DFT results

Compound  Symmetry  Case  experimental value  Method  Remark  Result
Cu2PtIr3  P4mm  -  -  BLYP  -  mean density of states in a window of roughly ±0.2 eV centred on EF 1.028 states/eV per atom
GaFeU  P-62m  under uniaxial strain of +2.4% in the [0001] direction  -  r2SCAN  doubtful  mean density of states in a window of roughly ±0.2 eV centred on EF 1.222 states/eV per atom; spin polarisation in the vicinity of the Fermi level 47.65 %; largest single-site spin moment (m_max) 2.091 μB
Ga4Zn3Sr2Si  P-4m2  -  -  mBEEF  -  mean density of states in a window of roughly ±0.2 eV centred on EF 0.273 states/eV per atom
GaAlZnFeSc4  R3m  -  -  rev-vdW-DF2  -  mean density of states in a window of roughly ±0.2 eV centred on EF 0.554 states/eV per atom
rock-salt HfC  Fm-3m  -  shear modulus = 186 GPa (average shear modulus), Young's modulus = 425 GPa (face-centered cubic), C11 = 500 GPa, C12 = 114 GPa (B1 NaCl, 298 K), C44 = 180 GPa  r2SCAN  -  mean density of states in a window of roughly ±0.2 eV centred on EF 0.118 states/eV per atom; arithmetic mean of the Voigt and Reuss shear moduli 199.2 GPa; Young's modulus E in the Hill approximation 473.5 GPa; elastic modulus C11 537.1 GPa; elastic modulus C12 111.6 GPa; elastic modulus C44 190.6 GPa
WZr2Si2  P4/mbm  -  -  r2SCAN  -  mean density of states in a window of roughly ±0.2 eV centred on EF 0.303 states/eV per atom
SnCa2Ba  Cmcm  ε_biax = -0.8% in the (001) plane  -  r2SCAN  -  mean density of states in a window of roughly ±0.2 eV centred on EF 0.372 states/eV per atom; E_strained − E_unstrained 0.617 meV per atom; average in-plane stress (tensile positive) -0.302 GPa
ZnMg3Cu4Au  Fmm2  -  -  HSE06  -  mean density of states in a window of roughly ±0.2 eV centred on EF 0.242 states/eV per atom
CuPd3O  Pm-3m  -  -  HSE06  -  mean density of states in a window of roughly ±0.2 eV centred on EF 0.390 states/eV per atom
rock-salt niobium carbide  -  -  shear modulus = 200 GPa (cubic, 293 K), Young's modulus = 580 GPa, C11 = 620 GPa (rock salt, single crystal), C12 = 200 GPa (rock salt, single crystal)  LDA  -  mean density of states in a window of roughly ±0.2 eV centred on EF 0.361 states/eV per atom; mean carrier speed at the Fermi energy 8.113 10⁵ m/s; arithmetic mean of the Voigt and Reuss shear moduli 216.6 GPa; Young's modulus E in the Hill approximation 534.0 GPa; elastic modulus C11 730.0 GPa; elastic modulus C12 134.3 GPa
Ni5Mn  P-62m  -  -  LDA  -  mean density of states in a window of roughly ±0.2 eV centred on EF 1.576 states/eV per atom; spin polarisation in the vicinity of the Fermi level -7.61 %; largest single-site spin moment (m_max) 2.574 μB
Co6Ti2B  Fm-3m  -  -  WC  -  mean density of states in a window of roughly ±0.2 eV centred on EF 0.837 states/eV per atom; spin polarisation in the vicinity of the Fermi level 10.58 %; largest single-site spin moment (m_max) 0.198 μB
PtCs4O4  C2/m  ε_biax = +3% in the (001) plane  -  r2SCAN  -  mean density of states in a window of roughly ±0.2 eV centred on EF 1.317 states/eV per atom; E_strained − E_unstrained 8.520 meV per atom; average in-plane stress (tensile positive) 1.769 GPa
Zn3CuPt4  I4/mmm  -  -  rev-vdW-DF2  -  mean density of states in a window of roughly ±0.2 eV centred on EF 0.273 states/eV per atom
Pb2Cr3As2O2  I-4m2  -3% biaxial strain in the (001) plane, other dimensions held  -  PBEsol  -  mean density of states in a window of roughly ±0.2 eV centred on EF 0.621 states/eV per atom; spin polarisation in the vicinity of the Fermi level 49.18 %; largest single-site spin moment (m_max) 2.533 μB; average in-plane stress (tensile positive) -8.031 GPa
La4RuNi3  Pmm2  -  -  PBEsol  -  mean density of states in a window of roughly ±0.2 eV centred on EF 0.725 states/eV per atom; arithmetic mean of the Voigt and Reuss shear moduli 13.32 GPa; Young's modulus E in the Hill approximation 37.44 GPa; ν (Hill average) 0.405; polycrystalline longitudinal sound velocity 3.244 km/s; isotropic aggregate VS 1.294 km/s
Ba2FeNbO6  P4/mmm  started as P4/mmm  -  LDA  -  mean density of states in a window of roughly ±0.2 eV centred on EF 0.270 states/eV per atom; spin polarisation in the vicinity of the Fermi level -42.08 %; largest single-site spin moment (m_max) 3.237 μB
ThCr2Si2-type BaPd2As2  I4/mmm  at 3 GPa  -  PBEsol  -  mean density of states in a window of roughly ±0.2 eV centred on EF 0.420 states/eV per atom
VHfRu2N4  R3m  -  -  PBEsol  -  mean density of states in a window of roughly ±0.2 eV centred on EF 0.441 states/eV per atom; spin polarisation in the vicinity of the Fermi level 81.94 %
TiCr2S6  C2/m  -0.75% uniaxial strain along [010]  -  HSE06  -  mean density of states in a window of roughly ±0.2 eV centred on EF 0.299 states/eV per atom; spin polarisation in the vicinity of the Fermi level 36.54 %; largest single-site spin moment (m_max) 2.803 μB
Pt3Se4Te2  Cm  -  -  HSE06+D3(BJ)  -  mean density of states in a window of roughly ±0.2 eV centred on EF 0.190 states/eV per atom
CoFe4Si2  R-3m  lattice fixed to that of Fe4CoGe2  -  r2SCAN  -  mean density of states in a window of roughly ±0.2 eV centred on EF 0.611 states/eV per atom; spin polarisation in the vicinity of the Fermi level -20.57 %; largest single-site spin moment (m_max) 2.615 μB
niobium monotelluride (NbTe)  P63/mmc  ε_biax = +1% in the (11-20) plane  -  TPSS  -  mean density of states in a window of roughly ±0.2 eV centred on EF 0.496 states/eV per atom; mean carrier speed at the Fermi energy 3.813 10⁵ m/s
GaRu2Fe  Fm-3m  at 6 gigapascals  -  v2-sregTM  -  mean density of states in a window of roughly ±0.2 eV centred on EF 0.743 states/eV per atom; mean carrier speed at the Fermi energy 3.118 10⁵ m/s; spin polarisation in the vicinity of the Fermi level 74.73 %; largest single-site spin moment (m_max) 2.694 μB
Au3Mg  I4/mmm  -  -  AM05  -  mean density of states in a window of roughly ±0.2 eV centred on EF 0.298 states/eV per atom; mean carrier speed at the Fermi energy 11.49 10⁵ m/s
Ti5YHfSc  Amm2  -  -  PBEsol  -  mean density of states in a window of roughly ±0.2 eV centred on EF 0.945 states/eV per atom
Cu3Pt2  I4/mmm  -  -  rev-vdW-DF2+SOC  -  mean density of states in a window of roughly ±0.2 eV centred on EF 0.569 states/eV per atom
AlFeRuCu  F-43m  -  -  LDA  -  mean density of states in a window of roughly ±0.2 eV centred on EF 0.878 states/eV per atom; mean carrier speed at the Fermi energy 2.804 10⁵ m/s; spin polarisation in the vicinity of the Fermi level -36.93 %; largest single-site spin moment (m_max) 2.077 μB
Mo7Ru  Im-3m  on the lattice of V7Ru  -  HISS  -  mean density of states in a window of roughly ±0.2 eV centred on EF 0.657 states/eV per atom; arithmetic mean of the Voigt and Reuss shear moduli 217.8 GPa; Young's modulus E in the Hill approximation 578.3 GPa; elastic modulus C11 859.4 GPa; elastic modulus C12 409.4 GPa; elastic modulus C44 213.1 GPa
ZnPd2Ag  Fm-3m  relaxed from I4/mmm  -  optB88-vdW  -  mean density of states in a window of roughly ±0.2 eV centred on EF 0.218 states/eV per atom; mean carrier speed at the Fermi energy 8.596 10⁵ m/s; energy per atom referenced to the Fm-3m structure 0.27 meV per atom
GaCu3  Fm-3m  lattice fixed to that of Co3Ga  -  LAK  -  mean density of states in a window of roughly ±0.2 eV centred on EF 0.256 states/eV per atom; mean carrier speed at the Fermi energy 12.22 10⁵ m/s
PbPt2Sc  Cmcm  -  -  LDA  -  mean density of states in a window of roughly ±0.2 eV centred on EF 0.477 states/eV per atom